First-principles data

## MoHf2Zr (#123)
PET-OMat-S (machine-learned potential) results
volume: 20.8 Å³/atom

## MgAgSr2 (#38)
TPSS results
density of states within about 0.2 eV of the Fermi level: 0.757 states/eV per atom
mean Fermi velocity: 4.309 10⁵ m/s

## AsOCl (arsenic oxychloride) (#129)
r²SCAN+D3(BJ) results
theoretical band gap: 1.97 eV

## NbW2Ta2 (#107)
optB88-vdW results
density of states within about 0.2 eV of the Fermi level: 0.842 states/eV per atom

## AgGaTe2 (I-42d)
HISS results
volume: 30.4 Å³/atom
expt.: volume = 29.51 Å³/atom (diffraction)

## Sb3GaS3Se3 (#146)
HLE16 results
mean electron mass: 0.64 m_e

## Fe7Ga (I4/mmm), +1.5% biaxial strain in the (110) plane
DFT-PBEsol results
remark: without LO-TO splitting
top optical phonon: 303 cm-1

## CoYH6 (#166)
DFT-PBEsol results
hole mass (harmonic mean over directions): 0.331 m_e
shear modulus (Hill average): 57.89 GPa
Young's modulus (Hill average): 142.7 GPa
elastic constant C11: 190.8 GPa
elastic constant C12: 49.31 GPa